Cs2GeB4S9 (C2)
functional: HSE06
computed VBM–CBM gap: 3.17 eV

Na3Mn2PaTe6 (C2/m)
functional: HSE06
computed VBM–CBM gap: 1.73 eV

NiAl2S4 (Imma)
functional: HSE06
computed VBM–CBM gap: 1.83 eV

C4H13GaN2 (P-1)
functional: HSE06
computed VBM–CBM gap: 5.45 eV

Na2Ni2TeO6 (C2/m)
functional: HSE06
computed VBM–CBM gap: 4.07 eV

tungsten sulfoselenide (P-3m1)
functional: GW (G₀W₀@r2SCAN)
computed VBM–CBM gap: 1.38 eV
expt.: WSeS (P3m1): optical gap 1.89 eV (film, 1 layer, 4 K, reflectance contrast and photoluminescence)

KSrP (Pnma)
functional: r2SCAN+rVV10
computed VBM–CBM gap: 1.64 eV

BaSnPoO6 (P312)
functional: HSE06
computed VBM–CBM gap: 3.11 eV

MgFe4(PO4)4 (P-1)
functional: r2SCAN+U
computed VBM–CBM gap: 1.22 eV

SrFeTeO6 (C2)
functional: r2SCAN+U
computed VBM–CBM gap: 0.49 eV

Zr3TiN4 (Pm-3m)
functional: HSE06
computed VBM–CBM gap: 0.00 eV

Sc6PtAs2S3 (C2/m)
functional: r2SCAN
computed VBM–CBM gap: 0.00 eV

GeNb2Se4 (P21/c)
functional: r2SCAN+rVV10
computed VBM–CBM gap: 0.06 eV

BaCa4Co2N4 (P4/ncc)
functional: HSE06
computed VBM–CBM gap: 1.74 eV

NiCu4 (I4/mmm)
functional: r2SCAN
computed VBM–CBM gap: 0.00 eV
expt.: Cu0.8Ni0.2 (alloy): band gap 0 eV (metallic, no gap)

Ac2PuH8 (Immm)
functional: HSE06
remark: HSE06 closes the semilocal gap, though in our runs on magnetic salts it nearly always widened so narrow a gap, so its electrons may have settled in another state
computed VBM–CBM gap: 0.00 eV

NaCuSc2Se4 (Cmcm)
functional: HSE06
computed VBM–CBM gap: 1.39 eV

GdErAg2S4 (Cmm2)
functional: HSE06
remark: 4f levels left out
computed VBM–CBM gap: 2.23 eV

MgTi4O8 (P1)
functional: HSE06
computed VBM–CBM gap: 1.52 eV

silver hexafluoroarsenate (P-31c)
functional: HSE06
computed VBM–CBM gap: 4.46 eV

Ba4SeSI2 (P2/m)
functional: HSE06
computed VBM–CBM gap: 0.00 eV

lithium borohydride phase III
functional: HSE06
computed VBM–CBM gap: 6.75 eV

Hg4GeS6 (Cc)
functional: HSE06
computed VBM–CBM gap: 1.13 eV

C5H2Cl2N4 (P212121)
functional: HSE06
computed VBM–CBM gap: 4.29 eV

ScCrO4 (Fddd)
functional: HSE06
computed VBM–CBM gap: 1.54 eV

Eu(NO3)(OH)2 (P21)
functional: HSE06
computed VBM–CBM gap: 3.56 eV

Rb4AuBr3 (Cmmm)
functional: HSE06
computed VBM–CBM gap: 3.95 eV

cadmium oxide (I4/mcm)
functional: HSE06
computed VBM–CBM gap: 1.00 eV
expt.: CdO (phase not stated): band gap 0.84 eV (low-temperature data where available)

Rb2OsO2F4 (C2/m)
functional: HSE06
computed VBM–CBM gap: 3.19 eV

Pd2PtBi2 (R-3m)
functional: HSE06
computed VBM–CBM gap: 0.00 eV

Zr2ZnGa2 (Fdd2)
functional: r2SCAN
computed VBM–CBM gap: 0.00 eV

C9H6OS (Pc)
functional: HSE06
computed VBM–CBM gap: 3.53 eV